- tetragonal Sr2Pd4ZnGe3 (space group P-4m2, No. 115): DFT-HSE06 density of states within about 0.2 eV of the Fermi level 0.413 states/eV per atom
- hexagonal W3GaC2 (space group P63/mmc, No. 194): PET-OMAD-S (machine-learned potential) volume 12 Å³/atom
- cubic Sr (space group Im-3m, No. 229), +0.75% (111) biaxial strain: DFT (LDA) volume 48 Å³/atom; vs measured: unstrained Sr (Fm-3m): volume = 56.32 Å³/atom (diffraction)
- InGaAlSb3 (space group Cm), -3% uniaxial strain along [001]: DFT-HSE06 lattice constant a 14.77 Å, lattice constant b 4.485 Å, lattice constant c 6.098 Å, density 5.208 g/cm³, mean distance to the nearest neighbour 2.679 Å, shortest distance from Sb to its first shell of neighbours 2.652 Å
- tetragonal Co4Pd3 (space group I4/mmm, No. 139): DFT-PBEsol density of states within about 0.2 eV of the Fermi level 0.936 states/eV per atom, spin polarisation near the Fermi level -61.72 %, largest spin moment on one atom 1.801 μB
- orthorhombic Si4Ge3Sn (space group Pmm2, No. 25), +3% (010) biaxial strain: SevenNet-l3i5 (machine-learned potential) (remark: without LO-TO splitting) highest zone-center phonon frequency 333 cm-1
- orthorhombic Pd4Ag2Hg (space group Immm, No. 71): DFT-HSE06 formation energy -0.2 eV/atom
- tetragonal LuScCu2O2Se2 (space group P4mm, No. 99), -3% uniaxial deformation along [110]: DFT-r2SCAN hole mass (harmonic mean over directions) 0.593 m_e, median energy of the optical transitions 5.585 eV, energy relative to the unstrained cell 6.786 meV/atom, uniaxial stress, positive in tension -4.720 GPa
- cubic TiRhCu4 (space group F-43m, No. 216): DFT-HSE06 calculated band gap 0.0 eV
- monoclinic Na3CrH6 (space group C2/m, No. 12): DFT-PBEsol (remark: without LO-TO splitting) highest zone-center phonon frequency 1673 cm-1
- Ir2Ni4Al2C (space group P4/mmm): MACE-MPA-0 (machine-learned potential) volume 12 Å³/atom
- 3R-MoSe2, +2% [0001] uniaxial strain, lateral dimensions fixed: LAK mean electron effective mass 0.60 m_e; vs measured: MoSe2 (P63/mmc): electron mass = 0.8 m_e (monolayer)